Computed values

According to PBE0, Ag₅IO₆ (pentasilver orthoperiodate) in No. 167 (at the r²SCAN equilibrium geometry) has a calculated E_g of 1.80 eV. Measurements on it find a band gap of 1.4 eV (optical).
According to PBE0, MgTe2O5 in Pbcn has an electronic contribution to the dielectric constant of 3.85.
According to r2SCAN, pyrochlore neodymium zirconium oxide has a cell volume per atom of 14.0 Å^3/atom. Experimentally, it has a volume of 13.86 Å³/atom (diffraction).
At the rVV10 level, Be4B in P4/nmm shows a bulk modulus K of 141 GPa. Experimentally, Be4B (P4/nmm) has a bulk modulus of 123 GPa (298 K, adiabatic).
According to BEEF-vdW, with its ensemble's spread, Tl₂Te (thallous telluride) in No. 15 has a formation enthalpy of -0.33 eV/atom. When Tl2Te (C2/c) is measured, the formation enthalpy is -92 kJ/mol (298 K).
According to revTPSS, CuInTe2 in I-42d has a sound velocity, longitudinal of 3.52 km s⁻¹, a transverse acoustic velocity of 1.81 km s⁻¹ and a Debye temperature T_D of 193 K. In the lab, it shows a longitudinal speed of sound of 3.516 km/s (polycrystal, 295 K, ultrasonic pulse-echo), a transverse speed of sound of 1.85 km/s (at room temperature, by ultrasonic pulse-echo, on a polycrystal) and a Debye temperature of 195 K (calorimetric, specific heat).
According to r2SCAN, cubic aluminium antimonide has a calculated direct band gap of 2.02 eV. When it is measured, the smallest direct gap is 2.38 eV (sphalerite).
According to B3LYP, jamesonite (FePb₄Sb₆S₁₄) (remark: it relaxed far from the starting structure) has a bulk modulus K of 13 GPa.
At the HSE06+D3 level, Na2Ti2Sb2O in I4/mmm shows a Ti spin moment of 0.61 Bohr magnetons.
At the PBEsol level, rock-salt thulium monoarsenide shows a cell volume per atom of 22.6 Å^3/atom. Experimentally, TmAs (Fm-3m) has a volume of 23.28 Å³/atom (diffraction).
According to G0W0@r2SCAN, plus r2SCAN's shift by spin-orbit coupling, cadmium tin diphosphide chalcopyrite (geometry from r2SCAN plus rVV10 nonlocal correlation) has a calculated direct band gap of 1.16 eV. In the lab, it shows a band gap of 1.17 eV (chalcopyrite, 298 K, direct).
According to rVV10, PrAlO3 in R-3c has a formation enthalpy of -3.45 eV/atom.
According to RPA, C15 ytterbium dialuminide (at the r²SCAN equilibrium geometry) has a cohesive energy per atom of 3.21 eV/atom.
According to B3LYP, rhombohedral neodymium aluminum oxide has a static relative permittivity of 26.2. Experiment gives it a static permittivity of 22.3 (ceramic, at 10 GHz).
According to PBE0, PdK₂Se₁₀ in No. 55 (geometry from r2SCAN plus rVV10 nonlocal correlation) has a calculated direct band gap of 2.30 eV.
At the B3LYP level, hexagonal cadmium(II) selenide shows a formation enthalpy of -0.81 eV/atom. Measurements on it find a formation enthalpy of -0.7374 eV/atom (α, 298.15 K, third law evaluation, transpiration vapour pressure).
At the BLYP level, SnNb2O6 in C2/c shows a formation enthalpy of -2.51 eV/atom.
According to HSEsol, diopside (calcium magnesium disilicate) has an electronic contribution to the dielectric constant of 2.81.
According to SCAN, jeppeite (potassium hexatitanate) in No. 12 has a cell volume per atom of 12.6 Å^3/atom. Measurements on it find a volume of 12.73 Å³/atom (diffraction).
According to B3LYP, beta-cadmium diphosphide has a formation enthalpy of -0.24 eV/atom.
According to HSEsol, KIO4 in I41/a has an electronic contribution to the dielectric constant of 2.57.
According to r2SCANh, Ni2MnIn in Fm-3m has a formation enthalpy of -0.27 eV/atom. In the lab, Ni2MnIn (Fm-3m) shows a formation enthalpy of -98 kJ/mol, or -0.254 eV per atom (give or take 0.021, by direct reaction calorimetry).
At the HSE06 level, KSb in No. 14 shows a calculated direct band gap of 1.22 eV. Experiment gives it a band gap of 0.9 eV.
According to r2SCAN+rVV10, Heusler FeCo₂Ge in No. 225 has an a of 5.686 Å. Measurements on it find a = 5.743 Å (powder X-ray diffraction).
According to HSEsol, monoclinic lanthanum dititanate (remark: of the electrons alone, at long wavelengths) has an optical index n of 2.19 and a double refraction of 0.0878.
At the PET-OMAD, harmonic, on a structure that the potential relaxed and DFT didn't level, powellite (calcium molybdenum oxide) (remark: without LO-TO splitting) shows a top zone-centre optical mode of 863 1/cm. In experiments on it, the highest zone-centre phonon is 877 cm⁻¹ (Raman spectroscopy).
At the HSE06 level, CdSmCsSe₃ in No. 63 shows a formation enthalpy of -1.56 eV/atom.
At the PBE0 level, monazite lanthanum(III) phosphate (at the r²SCAN equilibrium geometry) shows a calculated direct band gap of 8.38 eV. Experiment gives it an optical gap of 8.0 eV (host exciton creation energy near 10 K).
According to PBE+D3, buetschliite (K₂CaC₂O₆) has a cell volume per atom of 13.9 Å^3/atom. Experiment gives K2CaC2O6 (R-3m) a volume of 13.83 Å³/atom (diffraction).
According to r2SCAN0, Pb2MnO4 in P-421c has a calculated direct band gap of 3.58 eV.
According to vdW-DF3-opt2, orthorhombic Fe₂CuS₃ has a cell volume per atom of 17.4 Å^3/atom. When it is measured, the volume is 18.58 Å³/atom (diffraction).
According to revTPSS, H₃PO₄ (orthophosphoric acid) in No. 14 (remark: it relaxed far from the starting structure) has a formation enthalpy of -1.44 eV/atom. In the lab, H3PO4 (P21/c) shows a formation enthalpy of -1.657 eV/atom (298.15 K).